Simulation summary

| Crystal | Symmetry | Case | expt. | Functional | Remark | Highest-frequency Γ mode without LO–TO splitting [1/cm] |
|---|---|---|---|---|---|---|
| V3Pb | Cmcm | - | - | GGA-PBEsol | without LO-TO splitting | 295 |
| SiSn | P6_3mc | +3% biaxial strain in the (0001) plane, other dimensions held | - | r²SCAN | without LO-TO splitting | 330 |
| TaW4Cr4 | I4/mmm | - | - | SevenNet-0 (machine-learned potential) | without LO-TO splitting | 233 |
| Gd4Fe3CoSi4 | I-42m | - | - | PET-OMat-S (machine-learned potential) | without LO-TO splitting | 382 |
| HfZrV6N8 | Fmmm | - | - | SevenNet-0 (machine-learned potential) | without LO-TO splitting | 620 |
| Ca6Fe2O | Fm-3m | - | - | GGA-PBEsol | without LO-TO splitting | 311 |
| Mg4In3Sn | P4/mmm | - | - | PET-OMat-S (machine-learned potential) | without LO-TO splitting | 184 |
| GdNiP2 | P4/nmm | - | - | PET-OMat-S (machine-learned potential) | without LO-TO splitting | 333 |
| ZrTa2W8 | C2/m | - | - | EAM (force field) | without LO-TO splitting | 238 |
| MoPtCo | Cmmm | - | - | GGA-PBEsol | without LO-TO splitting | 276 |
| γ-TiAl | P4/mmm | +2.25% uniaxial strain along [110], other dimensions held | - | r²SCAN | without LO-TO splitting | 307 |
| CaTiIrAl | F-43m | - | - | B1WC | without LO-TO splitting | 336 |
| layered lithium cobalt oxide | R-3m | - | highest zone-centre phonon 595 cm⁻¹ (rhombohedral layered, Raman spectroscopy) | GGA-PBEsol | without LO-TO splitting | 586 |
| TiAlO3 | Pnma | - | - | MACE-MPA-0 (machine-learned potential) | without LO-TO splitting | 715 |
| KrF3 | P2_1/c | at 1 GPa | - | rVV10 | without LO-TO splitting | 551 |
| ThBi | P6_3/mmc | - | - | GGA-PBEsol | without LO-TO splitting | 127 |